Calculated properties

Q: What does HSE06 give for tetragonal NiCu2Pt (P4/mmm, No. 123)?
A: The density of states within about 0.2 eV of the Fermi level is 0.468 states/eV per atom and the mean Fermi velocity is 6.055 10⁵ m/s.

Task: estimate the PBEsol result for trigonal ordered Zr1.5Ti0.5BiP (P3m1, No. 156).
Answer: density of states within about 0.2 eV of the Fermi level 0.328 states/eV per atom, shear modulus (Hill average) 65.67 GPa, Young's modulus (Hill average) 165.7 GPa, elastic constant C11 174.3 GPa, elastic constant C12 76.53 GPa and elastic constant C13 89.73 GPa

Q: What does r2SCAN give for zinc-blende boron arsenide (uniaxially strained by +1% along [001])?
A: The lowest optical phonon at the zone centre (negative if imaginary) is 694.1 cm⁻¹, the mean lattice thermal conductivity at 300 K is 1366 W/(m K), the lattice thermal conductivity across the c axis at 300 K is 1365 W/(m K), the lattice thermal conductivity along the c axis at 300 K is 1368 W/(m K) and the mean lattice thermal conductivity at 300 K with a single isotope of each element is 1600 W/(m K).
In the lab, BAs (zincblende, F-43m) shows a thermal conductivity of 1000 W/(m K) (single crystal, grown by chemical vapor transport). In the lab, unstrained BAs (cubic, F-43m) shows a thermal conductivity of 1300 W/(m K). In the lab, unstrained BAs (zincblende, F-43m) shows a thermal conductivity of 11.4 W/(cm K).

Q: What does DD-r²SCANH give for alpha-WSnO4 (+1% biaxial strain parallel to (001))?
A: The calculated band gap is 2.8 eV.
When unstrained WSnO4 (α, Pnna) is measured, the band gap is 1.7 eV (approximate).

Q: What does LDA give for tetragonal Li2TlBiO4 (I-42m, No. 121)?
A: The hole mass (harmonic mean over directions) is 0.883 m_e.

Task: estimate the r2SCAN result for orthorhombic MgGeAsP (I212121, No. 24).
Answer: density 3.620 g/cm³, mean distance to the nearest neighbour 2.416 Å, lattice constant a 5.811 Å, lattice constant b 5.892 Å, lattice constant c 10.87 Å and mean distance from P to its 4 nearest neighbours 2.448 Å

Q: What does r2SCAN give for orthorhombic SrLi2SiTe4 (I222, No. 23)?
A: The formation energy is -1.0 eV/atom.

Task: estimate the LDA+SOC result for Sc2TiNbGe2 (P-4m2).
Answer: density of states within about 0.2 eV of the Fermi level 0.881 states/eV per atom

Q: What does PBEsol give for ZrTi3N4 (I4/mmm)?
A: The resistivity at 300 K is 18 μΩ cm.

Q: What does LDA give for hexagonal CuAlS2 (copper aluminum sulfide) (P63/mmc, No. 194)?
A: The lowest optical phonon at the zone centre (negative if imaginary) is 22.98 cm⁻¹, the mean electronic relative permittivity is 7.211 and the long-wavelength refractive index (mean over directions) is 2.685.
In experiments on CuAlS2 (chalcopyrite, I-42d), the refractive index is 2.4.

Task: estimate the PET-MAD-S 1.6 (machine-learned potential) result for PdCoO2 delafossite (+1.2% biaxial strain parallel to (0001)).
Answer: volume 10 Å³/atom

Q: What does r²SCAN+D3(BJ)-ATM give for rhombohedral ordered Cd0.6Zn0.4S0.8Se0.2 (R3m, No. 160) ([11-20] axis strained by -1.5%, remaining dimensions unchanged)?
A: The energy relative to the unstrained cell is 1.557 meV/atom and the uniaxial stress, positive in tension is -1.444 GPa.

Task: estimate the N12 result for trigonal ScPd2InGa2 (P-3m1, No. 164).
Answer: calculated band gap 0.0 eV

Task: estimate the HSE06+BSE result for γ-silicon nitride (Fd-3m, No. 227) (uniaxially strained by +3% along [111]).
Answer: refractive index at 589 nm with excitons 2.286
As measured, unstrained Si3N4 (phase not stated) has a refractive index of 2 (at 500 nm).

Q: What does PBEsol give for orthorhombic Sn3Pb2S2Se3 (Imm2, No. 44) (remark: doubtful: the cell and its end members may not have kept one structure)?
A: The energy of mixing from Pb5S2Se3 and Sn5S2Se3 in the Immm structure is 2.916 meV/atom.

Task: estimate the HISS result for orthorhombic ordered K2Si0.5Ge0.5P2 (I222, No. 23).
Answer: calculated smallest direct gap 2.554 eV

Q: What does PBEsol give for stannite copper cadmium germanium sulfide (remark: without LO-TO splitting)?
A: The highest zone-center phonon is 368 cm-1.
As measured, Cu2CdGeS4 (Pmn21) has a highest zone-centre phonon of 388 cm⁻¹ (powder, 295 K, micro-Raman).

Task: estimate the HISS result for tetragonal Ni8B3C (P422, No. 89).
Answer: density of states within about 0.4 eV of the Fermi level 0.316 states/eV per atom

Q: What does LDA give for antiperovskite Y3SnC?
A: The density of states within about 0.2 eV of the Fermi level is 0.412 states/eV per atom.

Task: estimate the PBEsol+DMFT result for orthorhombic Fe2BiSbO8 (Immm, No. 71) (uniaxially strained by +2.4% along [100]).
Answer: largest lasting moment of a d shell in the paramagnet 4.704 μB and largest instantaneous moment of a d shell 4.732 μB

Q: What does PBEsol give for tetragonal LaRhSn3 (I4mm, No. 107)?
A: The formation energy is -0.7 eV/atom.

Q: What does r²SCAN+D3(BJ)-ATM give for monoclinic Cu2ZnSiSeSTe2 (Cm, No. 8)?
A: The formation energy is -0.4 eV/atom.

Task: estimate the HSE06 result for Ag2ZnGa (Fmmm).
Answer: calculated band gap 0.0 eV

Q: What does AM05 give for hexagonal Sc2CSb (P63/mmc, No. 194)?
A: The density of states within about 0.2 eV of the Fermi level is 0.282 states/eV per atom.